Computed values

Cs2Hg3S4 in Ibam, No. 72, based on the r²SCAN-rVV10 crystal structure / r²SCANh / computed smallest direct band-gap energy E_g,dir 2.91 eV [experiment: optical gap = 2.8 eV (roughly, at an unstated temperature)]
NaB15 in Imma, No. 74 / r²SCAN+D4 / formation energy per atom -0.07 eV per atom